Measurements on TaYO4 (P2/c) find a = 5.11, c = 5.292 Å (XRD, on the paper's own axes).
Q: What does r²SCAN give for M'-type TaYO4?
A: The a-axis lattice constant is 5.121 Å, the cell parameter along the b axis is 5.466 Å, the lattice parameter c is 5.311 Å and the lattice angle β of the conventional cell is 96.45 deg.

Task: estimate the HSE06+D3 result for ZnSbI (Cmcm).
Answer: a-axis lattice constant 4.623 Å, cell parameter along the b axis 21.67 Å, lattice parameter c 4.165 Å, density ρ 4.999 g cm⁻³, average nearest-neighbor distance 2.647 Å and mean interlayer distance 10.84 Å